DFT results

crystal  space group  case  experiment  method  remark  result
wurtzite CdSe  P63mc  -2% biaxial strain in the (10-10) plane  unstrained CdSe (hexagonal, P63mc): band gap = 1.7 eV  HSEsol  -  calculated smallest direct gap 1.480 eV; energy relative to the unstrained cell 5.234 meV/atom; mean in-plane stress, positive in tension -1.489 GPa
tetragonal NaMgBN2  I-4m2  -1.5% [001] uniaxial strain  -  ωB97X  -  calculated smallest direct gap 8.548 eV
trigonal ordered In0.375Ga0.625Se0.625S0.375  P3m1  +1.5% biaxial (0001) strain at constant perpendicular cell length  -  HSE06+D3(BJ)  -  calculated smallest direct gap 1.361 eV; energy relative to the unstrained cell 4.183 meV/atom; mean in-plane stress, positive in tension 1.789 GPa
rhombohedral MgGeN2  R3m  (10-10) biaxial strain, ε = +3%  MgGeN2 (Pna21): band gap = 4.28 eV (film, optical transmittance)  hybrid DFT (HSE06)  -  calculated smallest direct gap 1.156 eV
trigonal LaH2I  P-3m1  sheared by +1.8% between the [11-20] and [0001] axes  -  HSE06+D3  -  calculated smallest direct gap 3.501 eV; energy relative to the unstrained cell 0.075 meV/atom; shear stress 0.076 GPa
CuAu-ordered Ga0.5Al0.5N  P-4m2  pressure: 7.5 GPa  -  hybrid DFT (HSE06)  -  calculated smallest direct gap 4.468 eV
Ag2InBS4  I-4  +2% biaxial strain in the (001) plane  -  DFT (PBEsol)  -  calculated smallest direct gap 1.250 eV
InAlPAs  Pmm2  -  -  WC  -  calculated smallest direct gap 0.955 eV
tetragonal InAl2P3  I-4m2  +1% [001] uniaxial strain  -  GLLB-SC  -  calculated smallest direct gap 2.948 eV
Cd5S3Se2  R3m  -  -  r2SCAN+D3(BJ)  -  calculated smallest direct gap 1.128 eV
Mg2AlGa3O8  R-3m  +4.5% shear strain between [11-20] and [1-100]  -  AM05  -  calculated smallest direct gap 3.538 eV
cubic CaTe  Pm-3m  -  -  evGW@r2SCAN  -  calculated smallest direct gap 1.256 eV
orthorhombic Bi2WO6  Aea2  -2.25% axial strain along [010] at fixed cross-section  -  GW (G₀W₀@HSE06)  -  calculated smallest direct gap 3.646 eV
pyrite-type SnO2  Pa-3  +0.5% [111] uniaxial strain  unstrained SnO2 (P42/mnm): band gap = 3.6 eV (bulk)  hybrid DFT (HSE06)  -  calculated smallest direct gap 2.743 eV; energy relative to the unstrained cell 0.273 meV/atom; uniaxial stress, positive in tension 1.599 GPa
Hf3S4Te2  C2/m  +2% biaxial strain in the (100) plane  -  HISS  doubtful  calculated smallest direct gap 0.337 eV
hexagonal Al5C3N  P6_3mc  (10-10) biaxial strain, ε = -1.5%  -  evGW0@r2SCAN  -  calculated smallest direct gap 2.434 eV
monoclinic BaSr2Zn3O6  C2  pressure: 1.5 GPa  -  DD-r2SCANH  -  calculated smallest direct gap 5.080 eV
trigonal Ba2CN2F2  P-3m1  -  -  DFT-LDA  -  calculated smallest direct gap 3.330 eV
monoclinic ordered PbSe0.2Te0.8  C2/m  +3% biaxial (010) strain at constant perpendicular cell length  -  DFT-LDA  -  calculated smallest direct gap 0.663 eV
monoclinic ordered Ga0.5Al0.5P0.75Sb0.25  C2  pressure: 6 GPa  -  SCAN  -  calculated smallest direct gap 1.324 eV
cubic Ba2AlNbO6  Fm-3m  +1.2% [111] uniaxial strain  -  WC  -  calculated smallest direct gap 2.960 eV
half-Heusler TiPtGe  F-43m  +3% biaxial (110) strain at constant perpendicular cell length  -  GW (G₀W₀@PBE)  -  calculated smallest direct gap 1.865 eV
orthorhombic ordered K0.5Rb1.5PdH2  Amm2  -  -  hybrid DFT (HSE06)  -  calculated smallest direct gap 1.910 eV
rhombohedral ZnHOF  R3m  initial space group Cm  -  evGW0@r2SCAN  -  calculated smallest direct gap 6.609 eV
CaCrO4  I41/amd  at 2.5 GPa  -  B3LYP  -  calculated smallest direct gap 3.875 eV
tetragonal YZnAsO  P4/nmm  -  band gap = 1.9 eV (optical)  evGW0@r2SCAN  -  calculated smallest direct gap 1.917 eV
orthorhombic ScZnInO4  Imma  -  -  hybrid DFT (HSE06)  -  calculated smallest direct gap 4.155 eV
orthorhombic BaSrCaAs2  Cmc2_1  -  -  DFT (PBEsol)  -  calculated smallest direct gap 1.092 eV
MgHfO3  R-3  -  -  DFT (PBEsol)  -  calculated smallest direct gap 5.027 eV
orthorhombic Lu2S2Te  Immm  -  -  LMBJ  -  calculated smallest direct gap 2.786 eV
trigonal Sc2AlN3  P-3m1  -  -  hybrid DFT (HSE06)  -  calculated smallest direct gap 3.059 eV
AlBN2  R3m  +3% biaxial strain in the (0001) plane  -  hybrid DFT (HSE06)  -  calculated smallest direct gap 5.335 eV